When CoFeNi (P3m1, trigonal) is calculated with MACE-MPA-0 (machine-learned potential), the cell volume per atom is 11.3 Å^3/atom.
We ran PBE+U on TiVO4 (P-421m) (2 + 2 superlattice) and found that its net magnetization is 0.17 Bohr magnetons per atom.
When CrFeN2 (P3m1, trigonal) is calculated with PET-OMat-S (machine-learned potential), the cell volume per atom is 10.1 Å^3/atom.
When Mo4TaW (Cmmm, orthorhombic) (1 + 1 superlattice) is calculated with DFT-PBEsol, the E_f is -0.05 eV per atom.
When BaO4Sr (C2/m, monoclinic) (2 + 2 superlattice) is calculated with SevenNet-0 (machine-learned potential), the cell volume per atom is 20.0 Å^3/atom.
When CNNbTa (P-6m2, hexagonal) (2 + 2 superlattice) is calculated with PET-MAD-S 1.6 (machine-learned potential), the bulk modulus is 256 GPa.
We ran DFT (LDA) on VSnS4 (P2/m) and found that its cell volume per atom is 18.7 Å^3/atom.
When a nanosheet of S2Sn is calculated with DFT (LDA), the E_vac − E_CBM is 5.54 eV.
When C2NbZr (P4/mmm, tetragonal) is calculated with DFT (LDA), the density of states within about 0.4 eV of the Fermi energy is 0.303 states/eV per atom.
When a nanosheet of B2S2Te (two layers, turned 180°, S over B) is calculated with PBE+D3(BJ), the density of states within about 0.2 eV of the Fermi energy is 0.298 states/eV per atom and the bilayer binding energy is 0.412 J/m².
Experiment gives Cl2Pb (cotunnite, Pnma) a density of 5.906 g/cm³ (X-ray). When Cl2Pb (Fm-3m, cubic) is calculated with DFT-PBEsol, the density is 5.568 g/cm3, the mean NN distance is 2.998 Å, the unit-cell parameter a is 6.923 Å and the average distance d_avg from Pb to the 8 nearest atoms is 2.998 Å.
We ran DFT-HSE06 on a sheet of Bi2SeTe2 and found that its ionization energy is 5.75 eV.
We ran DFT-r2SCAN on a nanosheet of SSeW (two layers, turned 180°, Se over W) (remark: doubtful) and found that its ionization energy is 5.83 eV.
We ran DFT-PBEsol on Li2NbO6Ta (R3, rhombohedral) (1 + 1 superlattice) and found that its density is 6.097 g/cm3, its mean NN distance is 1.925 Å, its unit-cell parameter a is 5.127 Å, its c-axis length is 13.77 Å, its average distance d_avg from Ta to the 6 nearest atoms is 1.988 Å and its average distance d_avg from Nb to the 6 nearest atoms is 1.992 Å.
We ran MS2 on a sheet of ScBiSe2Te (remark: doubtful) and found that its ionization energy is 4.83 eV.
We ran DFT-r2SCAN on Al2GaInN4 (Pm, monoclinic) (1 + 1 superlattice) and found that its theoretical E_gap is 2.32 eV.
When CoFeNiPd (Pmmm, orthorhombic) is calculated with MACE-MPA-0 (machine-learned potential), the G_Hill is 90.76 GPa, the Young's modulus (Voigt–Reuss–Hill average) is 233.3 GPa and the highest Γ-point phonon frequency of the simulation cell is 234.9 1/cm.
We ran WC on MoS2Se2W (P-6m2, hexagonal) (2 + 2 superlattice) (remark: doubtful) and found that its harmonic mean of the directional hole effective masses is 0.836 m_0.
We ran HSE03 on PrSbTe (P4/nmm, tetragonal) and found that its net magnetization is 0.66 Bohr magnetons per atom.
When a nanosheet of S2Ta is calculated with DFT (LDA), the electron work function is 6.15 eV.
We ran rVV10 on a nanosheet of SeTeW (two layers, turned 180°, Se over Te) and found that its unit-cell parameter a is 3.468 Å, its mean NN distance is 2.645 Å, its geometric thickness (center to center of the outermost atoms) is 10.93 Å and its distance between the centres of the two layers is 7.400 Å.
We ran WC on Cu6GaSn (P-3m1) (2 + 2 superlattice) and found that its density of states within about 0.4 eV of the Fermi energy is 0.286 states/eV per atom.
When Hf3N2Si2Zr (Pm, monoclinic) is calculated with DFT-PBE, the cell volume per atom is 15.1 Å^3/atom.
When AlAs4GaIn2 (P-4m2, tetragonal) is calculated with DFT-r2SCAN, the cell volume per atom is 25.5 Å^3/atom.
When a sheet of WS2 (two layers, turned 180°, S over W) is calculated with DFT-HSE06, the E_vac − E_CBM is 3.73 eV.
When C4TaTiV2 (P2/c, monoclinic) (2 + 2 superlattice) is calculated with DFT-PBE, the cell volume per atom is 9.9 Å^3/atom.
When BiSbSe3 (Cc, monoclinic) is calculated with MACE-MPA-0 (machine-learned potential), the cell volume per atom is 31.2 Å^3/atom.
When Nb2Mo3W3 (R-3m) (2 + 2 superlattice) is calculated with DFT-r2SCAN, the density is 13.09 g/cm3, the mean NN distance is 2.760 Å, the unit-cell parameter a is 9.030 Å, the c-axis length is 11.05 Å, the average distance d_avg from Mo to the 8 nearest atoms is 2.764 Å and the average distance d_avg from W to the 8 nearest atoms is 2.765 Å.
When AlIr2MgY2 (Pmma, orthorhombic) (1 + 1 superlattice) is calculated with SevenNet-0 (machine-learned potential), the G_Hill is 24.28 GPa and the Young's modulus (Voigt–Reuss–Hill average) is 67.85 GPa.
In the lab, NbC (Fm-3m) shows a volume of 11.16 Å³/atom (diffraction). We ran MACE-MPA-0 (machine-learned potential) on NbC (P-6m2) and found that its cell volume per atom is 11.8 Å^3/atom.
When SSe3WZr (P-3m1, trigonal) (2 + 2 superlattice) is calculated with DFT-PBE, the theoretical E_gap is 0.00 eV.
We ran LAK on Ni2SSe (R3m, rhombohedral) (2 + 2 superlattice) (remark: doubtful: it includes the strain energy of another functional's geometry) and found that its E_f is -0.32 eV per atom.